Compound; Symmetry; System; Method; Result; observed
orthorhombic intermetallic AuCdPb₈; No. 21; lattice fixed to that of AuCdSn₈; PBEsol; theoretical VBM–CBM gap 0.0 eV; -
monoclinic cadmium manganese vanadium oxide (CdMnV₂O₆); No. 7; -; r2SCAN; theoretical E_g sampled on the k-grid (possibly larger than the full-zone gap, set to 0 when less than 0.1 eV) 0.26 eV; -
AuCu2Sn; F-43m; -; rVV10; E_form 0.1 eV/atom; -
monoclinic cobalt ruthenium silicide (CoRu₃Si₄); No. 6; uniaxial [100] strain of +1.5%, laterally clamped; CHGNet 0.3.0 (machine-learned potential); "energy difference ΔE with respect to the unstrained lattice 1.806 meV atom⁻¹; uniaxial stress (+ tensile, − compressive) 2.789 GPa"; -
rhombohedral ordered Cs₀.₂₅K₀.₇₅Cl; No. 166; under uniaxial strain of -1.6% in the [112̄0] direction; PBE+D3(BJ); hole effective mass m_h* harmonically averaged over directions 1.863 m_0; -
bismuthinite (bismuth trisulfide); No. 62; -; PBE+D3(BJ); volume 24 Å^3/atom; volume = 24.91 Å³/atom (diffraction)
rhombohedral hafnium niobium tungsten carbide (HfNb₃WC₅); No. 160; biaxially strained by +0.5% in the (0001) plane; MACE-MPA-0 (machine-learned potential); "energy difference ΔE with respect to the unstrained lattice 0.900 meV atom⁻¹; average in-plane stress (σ_xx + σ_yy)/2 (tensile > 0) 2.519 GPa"; -
ruthenium metal; -; under an applied pressure of 10 GPa; LDA; volume 13 Å^3/atom; Ru (P63/mmc) at ambient pressure: volume = 13.57 Å³/atom (diffraction)
trigonal magnesium zinc oxide (MgZn₂O₃); No. 156; -; PBE0; theoretical direct gap E_g,dir 3.535 eV; MgZn2O3 (alloy, P63mc): band gap = 3.99 eV (film, optical transmission)
monoclinic ordered MoS₁.₇₅Se₀.₂₅; No. 8; under uniaxial strain of +1.5% in the [010] direction; r2SCAN+D3(BJ); "energy difference ΔE with respect to the unstrained lattice 2.466 meV atom⁻¹; uniaxial stress (+ tensile, − compressive) 2.990 GPa"; -
lead(II) selenide; -; ultrathin sheet, under an in-plane biaxial strain of +2.4%; PBEsol; electron affinity 3.4 eV; -
cubic intermetallic AuInAl; No. 216; -; PBE; "density of electronic states g(E) within roughly 0.2 eV on either side of the Fermi level 0.313 states/eV per atom; avg. Fermi velocity v_F 11.58 10⁵ m/s; Voigt–Reuss–Hill shear modulus 23.22 GPa; Hill Young's modulus E_H 63.29 GPa; elastic constant C11 101.3 GPa; elastic constant C12 64.55 GPa"; -